Simulation summary

CHGNet 0.3.0+D3(BJ) (machine-learned potential) predicts that C6H16ClN (space group P31c) (at 1.5 GPa) has a mean atomic volume of 7 Å^3/atom. Experimentally, C6H16ClN (P31c) at ambient pressure has a volume of 8.60 Å³/atom (120 K, diffraction).
PBEsol predicts that BaDyO6I (space group P312) has a mean atomic volume of 17 Å^3/atom.
LDA predicts that intermetallic MnNi3Ga2 (space group P-3m1) (spins parallel) has a mean atomic volume of 11 Å^3/atom.
PET-OMat-S+D3(BJ) (machine-learned potential) gives C18H16Cl2N4Pd (space group P-1) (at 1.5 GPa) a mean atomic volume of 10 Å^3/atom. When C18H16Cl2N4Pd (P-1) at ambient pressure is measured, the volume is 10.83 Å³/atom (293 K, diffraction).
PET-MAD-S 1.6 (machine-learned potential) predicts that YNi2B2 (yttrium nickel boride) (space group Fddd) (+1% uniaxial strain along [001]) (remark: doubtful: it relaxed to a cell whose proportions differ from the given one's by over 8%) has a mean atomic volume of 12 Å^3/atom.
OFR2 predicts that intermetallic MnAl (space group P4/mmm) (+1.5% uniaxial strain along [110]) (remark: doubtful: the cell isn't fully relaxed) has a mean atomic volume of 13 Å^3/atom.
r2SCAN+D3(BJ) gives InGaS3 (indium gallium sulfide) (space group R3m) a mean atomic volume of 20 Å^3/atom.
rVV10 gives C5F2BrI2N (space group P21/c) a mean atomic volume of 19 Å^3/atom.
r²SCAN predicts that HfS2 (hafnium sulfide) (space group Pca21) has a mean atomic volume of 20 Å^3/atom.
r²SCAN gives Pt2AgAuGa4 (space group Pm) a mean atomic volume of 17 Å^3/atom.
SevenNet-l3i5+D3(BJ) (machine-learned potential) gives Na2H4InO4Cl (space group P4/nmm) a mean atomic volume of 13 Å^3/atom.
r2SCAN+rVV10 gives VSn3S4Te4 (space group P3m1) a mean atomic volume of 26 Å^3/atom.